First-principles data

formula & symmetry & method & calculated bandgap [eV] & measured \\
\hline
CrV3O8 & C2 & r²SCAN+U & 0.67 & - \\
monoclinic Ca$_{3}$NbO$_{6}$ & P2$_{1}$ & r2SCAN meta-GGA & 0.97 & - \\
Ru2SiO7 & C2221 & r²SCAN+rVV10 & 0.13 & - \\
monoclinic BiSe$_{2}$ (bismuth diselenide) & C2/m & r²SCAN+D4 & 1.16 & - \\
rhombohedral BN (boron nitride) & R3m & HSE06+D3 & 7.20 & BN (phase not stated): band gap = 6.4 eV (300 K, indirect) \\
rhombohedral Ba$_{2}$NiThO$_{6}$ & R$\bar{3}$m & HSE06 hybrid DFT & 2.63 & - \\
Sr3MnAsF5 & P63mc & HSE06 hybrid DFT & 2.27 & - \\
cubic GeI$_{2}$ (germanium diiodide) & Fd$\bar{3}$m & HSE06 hybrid DFT & 2.89 & GeI2 (P-3m1): band gap = 2.59 eV (optical measurement) \\
monoclinic MgAl$_{2}$S$_{4}$ (magnesium thioaluminate) & Pc & evGW0 & 5.96 & MgAl2S4 (Pnma): band gap = 4.14 eV (single crystal, 300 K, optical energy gap) \\
triclinic TlMg$_{2}$OsO$_{6}$ & P$\bar{1}$ & HSE06 hybrid DFT & 1.31 & - \\
monoclinic Sn$_{2}$SiO$_{4}$ & P2 & r²SCAN+rVV10 & 0.20 & - \\
trigonal La$_{2}$Tc$_{3}$O$_{9}$ & P$\bar{3}$c1 & r²SCANh & 2.49 & - \\
MgZn3Se4 & I-42m & HSE06 hybrid DFT & 2.68 & - \\
monoclinic Ag$_{3}$ScO$_{3}$ & P2$_{1}$/m & r2SCAN meta-GGA & 0.37 & - \\
PtSnTe & Pca21 & HSE06 with spin-orbit coupling & 0.16 & - \\
trigonal Li$_{4}$MnTe$_{3}$ & P$\bar{3}$m1 & HSE06+D3 & 2.24 & - \\